Calculated properties

When CsLaCdTe3 (space group Cmcm, #63) is calculated with GGA-PBEsol, the heat of formation is -1.1 eV per atom.
When In2AlGaS4 (space group P1, #1) is calculated with HSE, the V/N is 26 Å3/atom.
We ran r²SCAN on Ru4NiAu (space group P4/mmm, #123) and found that its mass density is 13.22 g cm⁻³, its average nearest-neighbour interatomic distance is 2.597 Å, its a-axis lattice constant is 2.713 Å, its lattice parameter c is 11.26 Å and its average Ru-site bond length (12 nearest neighbors) is 2.675 Å.
When Ir3Rh (space group Pm-3m) is calculated with HSE12s, the theoretical energy band gap is 0.0 eV.
We ran HSE on V4SiC2P (space group P-6m2) and found that its theoretical energy band gap is 0.0 eV.
We ran GFN1-xTB (tight binding) on Ga2Al2BP5 (space group R3m) and found that its VRH shear modulus G is 38.70 GPa, its Young's modulus (Voigt–Reuss–Hill average) is 100.1 GPa, its C11 is 130.7 GPa, its C12 is 61.56 GPa, its C13 is 44.35 GPa and its C33 is 165.2 GPa.
When Cd3Hg3SeTe5 (space group Pmm2, #25) is calculated with OFR2 (remark: doubtful: it includes the strain energy of another functional's geometry), the heat of formation is -0.3 eV per atom.
We ran r2SCAN+SOC on CaHfN2 (space group P4/nmm, #129) and found that its hole effective mass (harmonic mean over directions) is 0.624 m_0.
We ran r²SCAN on hexagonal yttrium oxide (space group P-3m1, #164) ((0001)-plane biaxial strain: +2.4%) (remark: without LO-TO splitting) and found that its highest optical phonon frequency at Γ is 480 cm-1. In experiments on unstrained Y2O3 (Ia-3), the highest zone-centre phonon is 592 cm⁻¹ (powder, Raman).
When Ag2GeS2Te (space group Imm2, #44) is calculated with PET-OMat-S (machine-learned potential) (remark: without LO-TO splitting), the highest optical phonon frequency at Γ is 364 cm-1.
We ran MS1 on W2GaC (space group P63/mmc) and found that its V/N is 13 Å3/atom.
When Sc4As3S (space group Cmmm, #65) ((001)-plane biaxial strain: -2%) is calculated with GGA-PBEsol, the density of states within about 0.2 eV of the Fermi energy is 0.232 states/eV per atom, the E(ε) − E(0) is 9.994 meV atom⁻¹ and the average of the two in-plane principal stresses (tension taken as positive) is -4.288 GPa.
We ran SCAN+rVV10 on Ga3B2P3Sb2 (space group R3m, #160) ((0001)-plane biaxial strain: +0.5%) and found that its density of states within about 0.2 eV of the Fermi energy is 0.104 states/eV per atom.
When ScZrCu2Ga2 (space group P-6m2, #187) (fixed YZrCu2Ga2 cell) is calculated with GGA-PBEsol, the resistivity ρ at 300 K is 105 μΩ·cm.
We ran MACE-MPA-0 (machine-learned potential) on Ni5Al (space group Cmmm, #65) (-1.5% [001] uniaxial strain) and found that its V/N is 11 Å3/atom.
We ran GW (G0W0@r2SCAN) on hafnium disulfide (space group R-3m, #166) (uniaxial ε_[0001] = +1%, ε⊥ = 0) and found that its theoretical direct band gap is 3.382 eV.
We ran rVV10 on Sn3Ge2Se10 (space group P-3m1, #164) and found that its heat of formation is -0.2 eV per atom.
When Y2Cu3Zn (space group Cm, #8) is calculated with GGA-PBEsol, the heat of formation is -0.3 eV per atom.
When Li2Hg2TeSe (space group C2/m, #12) is calculated with HSE, the theoretical direct band gap is 1.767 eV, the hole effective mass (harmonic mean over directions) is 0.286 m_0, the VRH shear modulus G is 8.93 GPa, the Young's modulus (Voigt–Reuss–Hill average) is 22.96 GPa, the Voigt-Reuss-Hill Poisson ratio ν_VRH is 0.286 and the polycrystalline longitudinal sound velocity is 2.166 km s⁻¹.
When barium cyanamide (space group C2/m, #12) is calculated with GGA-PBEsol, the a-axis lattice constant is 7.367 Å, the b is 4.252 Å, the lattice parameter c is 5.647 Å, the mass density is 3.702 g cm⁻³, the average nearest-neighbour interatomic distance is 1.624 Å and the mean Ba–neighbor distance (6 nearest neighbors) is 2.778 Å. When BaCN2 (orthorhombic, Pn21a or Pnma) is measured, the density is 3.11 g/cm³ (single crystal, X-ray density, X-ray diffraction).
We ran LDA on CdCoNiPb (space group F-43m, #216) (remark: doubtful) and found that its heat of formation is 0.3 eV per atom.
When AlB2-type yttrium disilicide (-0.8% [0001] uniaxial strain) is calculated with GGA-PBEsol, the density of states within about 0.2 eV of the Fermi energy is 0.579 states/eV per atom, the Fermi-surface average of vF is 6.929 10⁵ m/s, the E(ε) − E(0) is 0.406 meV atom⁻¹ and the longitudinal stress in uniaxial tension (+) or compression (−) is -1.014 GPa.
When ZrAuGa2 (space group P4/mmm, #123) is calculated with HSE, the Debye temperature (elastic) is 299.1 K.
We ran SevenNet-l3i5 (machine-learned potential) on ScAl3O6 (space group P-6m2) (remark: without LO-TO splitting) and found that its highest optical phonon frequency at Γ is 844 cm-1.